DFT results

* WC-type molybdenum phosphide: optB88-vdW DOS within ~0.2 eV of E<sub>F</sub> 0.415 states/eV per atom, mean magnitude of the group velocity on the Fermi surface 5.876 10⁵ m/s
* AlBNP (P3m1, no. 156): PET-OMat-S (machine-learned potential) (remark: doubtful: it includes the strain energy of another functional's geometry) formation energy from the elements -0.36 eV atom⁻¹
* SrTiNi<sub>2</sub>Bi<sub>2</sub> (R3m, no. 160), +1.6% biaxial strain parallel to (0001): DFT (LDA) calculated band gap 0.00 eV
* La2Ni8InGa (P-6m2): DFT-PBEsol mass density 8.549 g cm⁻³, average nearest-neighbor distance ⟨d<sub>NN</sub>⟩ 2.500 Å, cell parameter a 5.181 Å, lattice constant c 7.785 Å, avg. NN distance at the In site (6 neighbors) 2.544 Å
* Ba<sub>2</sub>ZrTiO<sub>6</sub> (Amm2, no. 38), lattice fixed to that of Pb<sub>2</sub>ZrTiO<sub>6</sub>: DFT-PBE average nearest-neighbor distance ⟨d<sub>NN</sub>⟩ 2.126 Å, avg. NN distance at the Ba site (5 neighbors) 2.850 Å
* CaTi<sub>4</sub>P<sub>6</sub>O<sub>24</sub> (R-3, no. 148), +0.75% strain applied along the [0001] axis: PW91 (remark: doubtful) hole eff. mass (directional harmonic avg.) 5.774 mₑ
* cuprous oxide (Pn-3m, no. 224): RPBE mean atomic volume 13.9 A^3/atom [experiment: volume = 12.97 Å³/atom (diffraction)]
* Sb<sub>4</sub>S<sub>3</sub>Se<sub>3</sub> (Pm, no. 6): DFT (r2SCAN) (remark: doubtful: it includes the strain energy of another functional's geometry) formation energy from the elements -0.30 eV atom⁻¹
* germanium selenide, ultrathin sheet, uniaxial strain of -0.8% in the sheet plane, transverse to the shortest primitive vector: LAK (remark: doubtful) ionisation energy 6.28 eV
* PZT 60/40 (Cm, no. 8), +2% strain applied along the [100] axis: PET-OMAD-S (machine-learned potential) energy difference ΔE with respect to the unstrained lattice 1.095 meV atom⁻¹, σ<sub>uniaxial</sub> (tensile > 0) 1.173 GPa
* germanium disulfide (P4<sub>2</sub>/nmc, no. 137): PBE+D3(BJ) mean atomic volume 22.0 A^3/atom [experiment: GeS2 (I-42d): volume = 22.88 Å³/atom (diffraction)]
* SrFCl (P6<sub>3</sub>/mmc, no. 194), lattice fixed to that of SrFBr: hybrid DFT (HSE06) calculated band gap 6.86 eV
* MgZnSiO<sub>4</sub> (I2<sub>1</sub>2<sub>1</sub>2<sub>1</sub>, no. 24): MACE-MPA-0 (machine-learned potential) lowest q = 0 optical phonon frequency ν<sub>opt</sub> (minus sign if imaginary) 91.15 cm-1
* W<sub>2</sub>S<sub>3</sub>Te (Imm2, no. 44), +1.6% biaxial strain parallel to (010): PBE+D3(BJ) cell parameter a 3.286 Å, lattice parameter b 25.67 Å, lattice constant c 5.648 Å, mass density 8.244 g cm⁻³, average nearest-neighbor distance ⟨d<sub>NN</sub>⟩ 2.468 Å, minimum first-shell distance around S 2.402 Å
* Ga5Al3Se8 (P3m1), +1% biaxial strain in the (0001) plane: HSE06@PBE calculated band gap 1.57 eV
* FeCoPtNi (Pmmm, no. 47), -0.75% biaxial strain parallel to (001): DFT-PBE cell parameter a 3.617 Å, lattice parameter b 3.635 Å, lattice constant c 3.762 Å, mass density 12.38 g cm⁻³, average nearest-neighbor distance ⟨d<sub>NN</sub>⟩ 2.564 Å, minimum first-shell distance around Ni 2.564 Å
* NaGaZr<sub>2</sub>O<sub>6</sub> (P4/mmm, no. 123): DFT (r2SCAN) DOS within ~0.2 eV of E<sub>F</sub> 0.438 states/eV per atom
* β-strontium bromide (Fm-3m, no. 225): DFT (r2SCAN) calculated lowest direct band-gap energy E<sub>dir</sub> 4.994 eV
* Ga<sub>2</sub>AlPSb<sub>2</sub> (P3m1, no. 156): DFT (r2SCAN) mean atomic volume 26.2 A^3/atom
* MgZnSc<sub>4</sub>O<sub>8</sub> (F-43m, no. 216), -2.4% strain applied along the [001] axis: GLLB-SC hole eff. mass (directional harmonic avg.) 1.691 mₑ
* thorium monoantimonide (Pm-3m, no. 221): DFT (r2SCAN) formation energy from the elements -0.92 eV atom⁻¹
* Zn<sub>5</sub>Se<sub>4</sub>Te (I-4m2, no. 119): DFT-PBEsol mean atomic volume 23.5 A^3/atom
* TaZrCN (P3m1, no. 156), +2.4% strain along [1-100], no Poisson relaxation: r²SCAN+D3(BJ)-ATM DOS within ~0.2 eV of E<sub>F</sub> 0.689 states/eV per atom, mean magnitude of the group velocity on the Fermi surface 2.902 10⁵ m/s, energy difference ΔE with respect to the unstrained lattice 9.826 meV atom⁻¹, σ<sub>uniaxial</sub> (tensile > 0) 10.99 GPa
* hexagonal sodium phosphide (P6<sub>3</sub>/mmc, no. 194): hybrid DFT (HSE06) calculated band gap 1.04 eV
* Sc2FeAlO6 (C2/m): DFT-PBE DOS within ~0.2 eV of E<sub>F</sub> 0.266 states/eV per atom, spin polarisation of the electronic states near the Fermi level -64.92 %
* SrPbZr<sub>2</sub>O<sub>6</sub> (I-42m, no. 121), -3% biaxial strain parallel to (001): MACE-MPA-0 (machine-learned potential) lowest q = 0 optical phonon frequency ν<sub>opt</sub> (minus sign if imaginary) -73.10 cm-1
* Mg<sub>2</sub>CdIn<sub>2</sub>SiO<sub>8</sub> (Cm, no. 8), -0.8% biaxial strain parallel to (001): DFT (r2SCAN) conduction-band effective mass 0.30 mₑ
* Pb2SnTiO6 (I4mm): DFT-PBEsol mean atomic volume 12.9 A^3/atom
* NbS2Cl2 (C2/m), -0.8% uniaxial strain along [100]: DFT (LDA) mean atomic volume 20.0 A^3/atom [experiment: unstrained NbS2Cl2 (C2/m): volume = 21.90 Å³/atom (diffraction)]
* Co<sub>3</sub>Cu<sub>3</sub>Cd<sub>2</sub>N<sub>2</sub> (P-4m2, no. 115), +2.4% biaxial strain parallel to (001): DFT-PBE mean atomic volume 12.2 A^3/atom
* Pt3SSe5 (P3m1): PBE+D3(BJ) cell parameter a 3.741 Å, lattice constant c 14.31 Å, mass density 9.689 g cm⁻³, average nearest-neighbor distance ⟨d<sub>NN</sub>⟩ 2.502 Å, minimum first-shell distance around Pt 2.449 Å, maximum distance from Pt to its first-shell neighbors 2.520 Å
* In<sub>7</sub>GaAs<sub>8</sub> (Pm, no. 6): DFT (r2SCAN) (remark: doubtful: it includes the strain energy of another functional's geometry) formation energy from the elements -0.38 eV atom⁻¹